DFT results

At the r2SCAN+rVV10 level, a rhombohedral Y4GeS3(01-15) slab in R-3m, no. 166 shows a surface energy of 1.07 J/m².

According to r2SCANh, monoclinic VCd11Hg12O24 in C2/m, no. 12 has a calculated band gap of 0.00 eV.

At the HSE06 hybrid DFT level, CsGaO2 in Fd-3m shows a calculated least direct gap of 4.83 eV.

According to r2SCAN, from the elastic constants, Sr5BeNb36O96 in Pm has a longitudinal sound speed of a polycrystal of 6.97 km/s, a shear sound speed of a polycrystal of 3.80 km/s and a Debye temperature from the elastic constants of 534 K.

At the r2SCAN+rVV10 level, the (0001) surface of Sc8C3N in R-3m shows a surface energy of 1.45 J/m².

At the DD-r2SCANH with spin-orbit coupling level, Mg2GeO4 in Fd-3m shows a calculated band gap of 7.06 eV. When Mg2GeO4 (spinel, Fd-3m) is measured, the optical gap is 5.1 eV (film, spectroscopic ellipsometry).

According to r2SCAN+rVV10, the (041) surface of LaGe in Cmcm has a surface energy of 1.06 J/m².

According to r2SCAN+rVV10, Ca3Ni3Zn in Cmcm has a density of 4.42 g/cm³, an energy above competing phases of 5 meV/atom, a cohesive energy of 3.45 eV/atom and a states at Fermi level of 0.51 per eV per atom.

According to PBE0, monoclinic TcSc23Y8O48 in P2, no. 3 has a volume of 12.6 Å³ per atom.

According to HSE06 with spin-orbit coupling, MgHg2CdS4 in I-42m has an excess of the least direct gap over the band gap by HSE06 with spin-orbit coupling of 0.00 eV and a narrowing of HSE06's band gap by spin-orbit coupling of 0.01 eV.

According to r2SCAN meta-GGA, a monoclinic Nb2Mg3O8(010) slab in C2/m, no. 12 has an ionization potential of 6.57 eV.

At the r2SCAN meta-GGA level, tetragonal WHf2Si2 in P4/mbm, no. 127 shows an energy of formation of -0.74 eV per atom.

At the r2SCAN meta-GGA level, perovskite BiSrO3 shows a bulk modulus of 122 GPa.

According to r2SCAN meta-GGA, a cubic Ti2In2O7(100) slab in Fd-3m, no. 227 (remark: perhaps lowered by a distortion) has a surface energy of 1.07 J/m².

According to r2SCAN+U, monoclinic In7ScCu16O32 in C2, no. 5 has an energy of formation of -1.22 eV per atom.

At the r2SCAN meta-GGA level, monoclinic Zn3Te2Se in Cc, no. 9 shows an energy of formation of -0.65 eV per atom.

According to r2SCAN meta-GGA, orthorhombic PtSc4Te in Pnma, no. 62 has a bulk modulus of 81 GPa.

According to r2SCAN meta-GGA, the (001) surface of Sc5Ir4Ag in P4/mmm has a surface energy of 1.22 J/m².

At the the study of doping limits (r2SCAN, against HSE06's band edges) level, monoclinic lanthanum vanadate shows a p-type doping limit above the valence-band top of 1.79 eV and a n-type doping limit below the conduction-band bottom of 0.28 eV.

According to r2SCAN, harmonic, SrPdAl6 in P4/mmm has a lowest optical phonon at Γ (negative if imaginary) by r2SCAN of 101 cm⁻¹, a highest phonon at Γ without the LO shift by r2SCAN of 391 cm⁻¹, a lowest phonon among the waves that double the cell (negative if imaginary) by r2SCAN of 65 cm⁻¹, a most imaginary phonon (negative, or 0 if there is none) by r2SCAN of 0 cm⁻¹, a top of the phonon spectrum by r2SCAN of 392 cm⁻¹ and a mean phonon frequency by r2SCAN of 214 cm⁻¹.

According to r2SCAN meta-GGA, MnP-type zirconium monotelluride has a net moment of 0.00 μB per atom.

According to GGA-PBEsol, orthorhombic AlAg2Sr2 in Fdd2, no. 43 has a volume of 26.5 Å³ per atom.

At the r2SCAN meta-GGA level, trigonal GdLi3As2 in P-3m1, no. 164 shows a volume of 17.8 Å³ per atom.

According to r2SCAN meta-GGA, orthorhombic Pd5MnMg2 in Pbam, no. 55 has a volume of 15.2 Å³ per atom.

At the r2SCAN with independent particles and HSE06's gap level, NaCl-type strontium oxide (gap: HSE06, wavelength: 589, thickness: 500) shows a spread of the onset of absorption between polarisations of 0.00 eV, an absorption coefficient at 589 nm of 0.00 per μm, a limiting solar efficiency of a film 500 nm thick of 0.0 %, an electronic permittivity by independent particles of 3.33 and a Abbe number of 36.8. Measurements on SrO (Fm-3m) find an electronic permittivity of 3.31 (square of refractive index, labelled sodium D line).

According to r2SCAN+U, an orthorhombic NiNd2BaO5(015) slab in Immm, no. 71 has a surface energy of 0.97 J/m².

According to HSEsol, MgCd8Zn7Te12Se4 in P1 has a calculated band gap of 1.74 eV.

At the a hybrid's calculation of manganese's light (HSE06 ΔSCF on r2SCAN+U's structure, scaled to measurement) level, orthorhombic Zr2MgO5 in Cmcm, no. 63 shows an energy of Mn²⁺'s emission of 1.876 eV.

According to r2SCAN meta-GGA, monoclinic CdAg4Si2S7 in Cc, no. 9 has an energy of formation of -0.53 eV per atom.

According to derived from a search for surface states (r2SCAN), BeAl2O4 in Pnma (remark: may differ on a face or cut of like energy) has a share of the crystal's semilocal gap that the face keeps of 49 %.

At the r2SCAN meta-GGA level, orthorhombic MoLaN2 in Pnma, no. 62 (without spin polarization) shows a volume of 14.0 Å³ per atom.

According to the study of adsorption in HSE06 (starting from r2SCAN+rVV10's structures), a rhombohedral Bi4Te3S3(11-20) slab in R3m, no. 160 has an adsorption energy of CO by HSE06 of -0.09 eV.